Calculated properties

Crystal, Space group, System, Method, Remark, Result, observed
Hg2NI, P63/mmc, -, DFT-PBEsol, without LO-TO splitting, highest-frequency Γ mode without LO–TO splitting 662 cm^-1, -
Be3HgS4, P-43m, -, DFT-r2SCAN, -, second-order elastic constant C44 48.70 GPa; Voigt-Reuss-Hill Poisson ratio ν_VRH 0.295; longitudinal acoustic velocity (polycrystalline average) 5.704 km/s; transverse elastic wave velocity in the polycrystal 3.076 km/s; Debye temperature from elastic wave velocities 397.1 K, -
tungsten telluride (W5Te8), C2/m, uniaxial [001] strain of +1.5%, optB88-vdW, -, density of states N(E) averaged over approximately EF ± 0.4 eV 0.601 states/eV per atom, -
Sc2Cu2Se2TeS, P1, -, DFT-PBEsol, -, calculated bandgap 0.2 eV, -
C6H12, P21/c, at a pressure of 3 GPa, DD-RSH-CAM, -, calculated bandgap 10.6 eV, -
copper tin antimonide (CuSnSb2), I-42d, under biaxial strain of -0.75% in the (001) plane, DFT-HSE06, -, calculated bandgap 0.0 eV, -
Hf2Al, Cmcm, -, DFT-PBEsol, -, bulk modulus B 113 GPa, -
C4H6N2O4, P-1, at 2 GPa, r2SCAN+D3(BJ), -, calculated lowest direct band-gap energy E_dir 3.405 eV, -
chromium indium tantalum oxide (Cr2InTaO6), R3, -, r2SCAN-L, -, calculated bandgap 0.0 eV, -
Ti-Ru-Rh compound Ti4RuRh, P4/mmm, -, MS2, -, calculated bandgap 0.0 eV, -
manganese molybdenum nitride (Mn2MoN), R3m, under biaxial strain of -1% in the (11-20) plane, CHGNet 0.3.0 (machine-learned potential), -, E_strain 1.664 meV atom⁻¹; average in-plane stress (tensile positive) -2.154 GPa, -
C24H12Cl4N4O2S8, P-1, -, rVV10, -, volume 13 Å^3/atom, "volume 13.26 Å³/atom (293 K, diffraction)"
lanthanum zirconium oxide (La2Zr2O7), C2/m, -, LAK, -, calculated bandgap 4.4 eV, -
tungsten niobium germanide (W2NbGe2), P4/mbm, -, DFT-PBEsol, -, density of states N(E) averaged over approximately EF ± 0.2 eV 0.708 states/eV per atom; Voigt–Reuss–Hill shear modulus 72.03 GPa; Hill Young's modulus EH 194.5 GPa; second-order elastic constant C11 267.0 GPa; second-order elastic constant C12 189.6 GPa; second-order elastic constant C13 186.3 GPa, -
Cr3Ge5Se2Te6, Cm, -, PBEsol+DMFT, -, maximum long-time d-shell magnetic moment in the paramagnetic phase 4.141 μB; maximum short-time (τ = 0) d-shell moment 4.252 μB, -
Ga2BaB2O7, Cmcm, under biaxial strain of -3% in the (001) plane, MACE-MPA-0 (machine-learned potential), -, E_strain 15.00 meV atom⁻¹; average in-plane stress (tensile positive) -6.335 GPa, -